Computed values

As measured, unstrained RbIO3 (R3m) has an optical gap of 4.0 eV (at an unstated temperature). At the HSE06 hybrid DFT level, rhombohedral RbIO<sub>3</sub> (space group R3m) (constrained to the KIO<sub>3</sub> lattice) shows a calculated E<sub>gap</sub> of 3.7 eV.

According to optB88-vdW, tetragonal TaZn (space group P4/mmm) has a mean density of states in a window of roughly ±0.2 eV centred on E<sub>F</sub> of 0.421 states/eV per atom, a mean magnitude of the group velocity on the Fermi surface of 6.437 10⁵ m/s, an isotropically averaged Drude plasma energy of 5.728 eV, a free-carrier plasma energy in the ab plane of 6.532 eV, a (ρλ)_avg over directions of 10.63 10⁻¹⁶ Ω m² and an ab-plane ρ × λ of 8.390 10⁻¹⁶ Ω m².

According to r2SCAN+rVV10, AlBN2 (space group Pm) (+2.4% biaxial strain in the (100) plane) has a lowest zone-center optical phonon frequency (negative if imaginary) of 281.6 cm-1, a κ<sub>l</sub>,avg (300 K) of 57.10 W/m·K and a mean phonon thermal conductivity κ<sub>ph</sub> at 300 K, excluding phonon-isotope scattering of 57.76 W/m·K.

According to GGA-PBEsol, Cd2Sn2As2BiSb (space group C2) (-1.2% uniaxial strain along [100]) has an average volume per atom of 31 Å3/atom.

According to r2SCAN meta-GGA, hexagonal TiSiC<sub>2</sub> (space group P6<sub>3</sub>mc) has an average volume per atom of 12 Å3/atom.

According to HSE06+BSE, orthorhombic Mg<sub>7</sub>ZnO<sub>8</sub> (space group Pmmm) has an E<sub>b</sub>^exc of the direct-exciton ground state of 0.865 eV and a refractive index n at 589 nm with electron-hole interaction of 1.789.

According to LAK, monoclinic TiSiO<sub>4</sub> (space group P2/c) (constrained to the SnSiO<sub>4</sub> lattice) has a calculated E<sub>gap</sub> of 2.5 eV.

According to r2SCAN meta-GGA, tetragonal Zr<sub>2</sub>N (space group I4<sub>1</sub>/amd) (biaxially strained by +1.5% in the (001) plane) has a mean density of states in a window of roughly ±0.2 eV centred on E<sub>F</sub> of 0.442 states/eV per atom, a strain-induced change in total energy of 8.126 meV/atom and an average in-plane stress (tensile positive) of 5.049 GPa.

According to r2SCAN meta-GGA, tetragonal NaBaAgSnSe<sub>4</sub> (space group I-4) has an effective mass of electrons of 0.26 m₀.

At the PET-OMAD-S (machine-learned potential) level, MgAgIn (space group F-43m) shows a polycrystalline longitudinal elastic wave velocity v<sub>l</sub> of 3.477 km s⁻¹, a transverse sound velocity v<sub>t</sub> of the polycrystalline aggregate of 1.488 km s⁻¹ and a θ<sub>D</sub> from elastic constants of 177.2 K.

According to r2SCAN-L, hexagonal Cd<sub>4</sub>Pd<sub>2</sub>GaAl (space group P-6m2) (remark: doubtful: it includes the strain energy of another functional's geometry) has a formation energy per atom of -0.3 eV/atom.

At the r2SCAN meta-GGA level, Ti3Te (space group Pm-3m) shows a mean density of states in a window of roughly ±0.2 eV centred on E<sub>F</sub> of 1.228 states/eV per atom, a mean magnitude of the group velocity on the Fermi surface of 2.517 10⁵ m/s and a ΔE (vs. Pm-3n phase) of 49.05 meV/atom.

When Mg3N2 (anti-bixbyite, Ia-3) is measured, the band gap is 2.8 eV. According to DD-RSH-CAM, rhombohedral Mg<sub>3</sub>N<sub>2</sub> (space group R-3c) has a calculated E<sub>gap</sub> of 2.5 eV.

At the HSE06 hybrid DFT level, trigonal Ti<sub>2</sub>N (space group P-3m1) (shear strain of +3.6% between the [11-20] and [1-100] directions) shows a calculated E<sub>gap</sub> of 0.0 eV.

According to GGA-PBEsol, tetragonal CoRh<sub>2</sub>Ni (space group I-4m2) (constrained to the CoRh<sub>2</sub>Pt lattice) has a net spin moment of 0.8 μB/atom.

According to GGA-PBEsol, monoclinic NbPtGe (space group P2<sub>1</sub>/m) has a θ<sub>D</sub> from elastic constants of 323.3 K.

According to GGA-PBEsol, orthorhombic Ta<sub>5</sub>TiN<sub>6</sub> (space group Imm2) has an average volume per atom of 11 Å3/atom.

According to r2SCAN meta-GGA, TiCu2Al (space group P2/m) has a cell length a of 4.687 Å, a lattice constant b of 2.607 Å, a unit cell dimension c of 4.943 Å, a mass density of 6.016 g cm⁻³, an average nearest-neighbour interatomic distance of 2.607 Å and a β (conventional cell) of 112.6 degrees.

According to WC, tetragonal BaLuTe<sub>2</sub> (space group P4/mmm) has a mean density of states in a window of roughly ±0.2 eV centred on E<sub>F</sub> of 0.531 states/eV per atom and a mean magnitude of the group velocity on the Fermi surface of 5.749 10⁵ m/s.

According to r2SCAN meta-GGA, monoclinic Ni<sub>2</sub>AgAu (space group P2/m) has a mean density of states in a window of roughly ±0.2 eV centred on E<sub>F</sub> of 0.750 states/eV per atom, a mean magnitude of the group velocity on the Fermi surface of 3.543 10⁵ m/s, a near-E<sub>F</sub> spin polarization of -62.31 % and a largest local spin magnetic moment μ<sub>spin</sub> of 0.775 Bohr magnetons.

According to r2SCAN meta-GGA, Mg4CdZnO6 (space group Pm) has an effective mass of electrons of 0.39 m₀.

According to PET-MAD-S 1.6 (machine-learned potential), trigonal InGa<sub>2</sub>PAs<sub>2</sub> (space group P3m1) has an average volume per atom of 24 Å3/atom.

According to GW (G0W0@PBEsol), orthorhombic Hf<sub>2</sub>SnGeO<sub>8</sub> (space group C222) has a calculated E<sub>gap</sub> of 4.8 eV.

According to GGA-PBEsol, rhombohedral LuNaSSe (space group R-3m) has an elastic stiffness constant C<sub>13</sub> of 36.96 GPa, an elastic stiffness constant C<sub>33</sub> of 66.83 GPa, an elastic stiffness constant C<sub>44</sub> of 29.22 GPa, a Poisson's ratio (Hill) of 0.397, a polycrystalline longitudinal elastic wave velocity v<sub>l</sub> of 3.438 km s⁻¹ and a transverse sound velocity v<sub>t</sub> of the polycrystalline aggregate of 1.419 km s⁻¹.